Computed values

In experiments on ZnTe (F-43m), the shear modulus is 23.4 GPa, the Young's modulus is 61.1 GPa, the Poisson's ratio is 0.31 and the longitudinal speed of sound is 3.8 km/s (298 K). We ran LDA on ZnTe (R3m) and found that its modulus of rigidity (Hill average) is 26.91 GPa, its Hill-averaged Young's modulus is 69.65 GPa, its relative energy vs. the wurtzite polymorph is -5.13 meV/atom, its Poisson's ratio ν_H in the Hill approximation is 0.294, its polycrystalline longitudinal sound velocity is 3.921 km/s and its v_t (polycrystal) is 2.117 km/s.
When NaPbZrNbO6 (F-43m) is calculated with LDA, the average electron effective mass is 0.51 mₑ.
When Fe (Im-3m) is measured, the bulk modulus is 173 GPa (bcc). When bcc Fe (Im-3m) (started as Fmmm) is calculated with PBE, the compression modulus is 197 GPa.
When PbSnSSe (Amm2) (+1.6% uniaxial deformation along [100], cell otherwise fixed) is calculated with rev-vdW-DF2, the average distance from each atom to its closest neighbor is 2.722 Å, the minimum first-shell coordination distance d_min of Se is 2.699 Å and the maximum first-shell bond length around selenium is 3.036 Å.
We ran PET-MAD-S 1.6 (machine-learned potential) on In3PAs2 (P3m1) and found that its ΔE_f is -0.37 eV atom⁻¹.
When In4NP2As (R3m) is calculated with GFN1-xTB (tight binding) (remark: without LO-TO splitting), the highest phonon wavenumber at q = 0 (without LO–TO splitting) is 403 cm-1.
Experimentally, unstrained AlB2 (hexagonal AlB2-type, P6/mmm) has a highest zone-centre phonon of 980 cm⁻¹ (Raman scattering). We ran PET-OMAD-S (machine-learned potential) on AlB2 (P6/mmm) (+2.25% biaxial strain in (10-10), no Poisson relaxation) (remark: without LO-TO splitting) and found that its highest phonon wavenumber at q = 0 (without LO–TO splitting) is 937 cm-1.
We ran PET-OMat-S (machine-learned potential) on ε-TiH2 (I4/mmm) and found that its modulus of rigidity (Hill average) is 9.29 GPa, its Hill-averaged Young's modulus is 27.22 GPa, its C11 is 207.6 GPa, its C12 is 103.4 GPa, its C13 is 111.9 GPa and its C33 is 133.3 GPa.
When Pb3HfTi2O9 (P-3m1) is calculated with PBE, the unit cell dimension a is 5.700 Å, the cell parameter along the c axis is 7.069 Å, the density is 8.679 g/cc, the average distance from each atom to its closest neighbor is 2.107 Å, the minimum first-shell coordination distance d_min of Hf is 2.088 Å and the maximum first-shell bond length around hafnium is 2.088 Å.
When HfO2 (monoclinic, P21/c) at ambient pressure is measured, the smallest direct gap is 5.61 eV (powder, 300 K, diffuse reflectance). We ran PBE on monoclinic HfO2 (P21/c) (at 9 GPa) and found that its calculated E_g (direct) is 4.564 eV.
Measurements on ScAs (Fm-3m) find a formation enthalpy of -65.2 kcal/mol (NaCl structure). When rock-salt ScAs (Fm-3m) is calculated with PBEsol, the ΔE_f is -1.47 eV atom⁻¹.
When WSO6 (P4mm) is calculated with PET-OMat-S (machine-learned potential) (remark: doubtful: it relaxed to a cell whose proportions differ from the given one's by over 8%), the lowest zone-centre optic mode frequency (negative when imaginary) is -154.5 cm-1.
We ran rev-vdW-DF2 on AuGaNI (R3m) and found that its atomic volume is 21.2 Å^3/atom.
We ran PBEsol on LiLaZnAs2 (Pmmm) (under 5 GPa pressure) and found that its atomic volume is 18.4 Å^3/atom.
We ran PBE on Al2NP (R3m) and found that its ΔE_f is -0.67 eV atom⁻¹.
We ran CHGNet 0.3.0+D3(BJ) (machine-learned potential) on Sr2HfTiO6 (P4/mmm) (+1.5% uniaxial strain along [100]) and found that its strain energy is 1.868 meV/atom and its uniaxial stress (tension positive) is 3.084 GPa.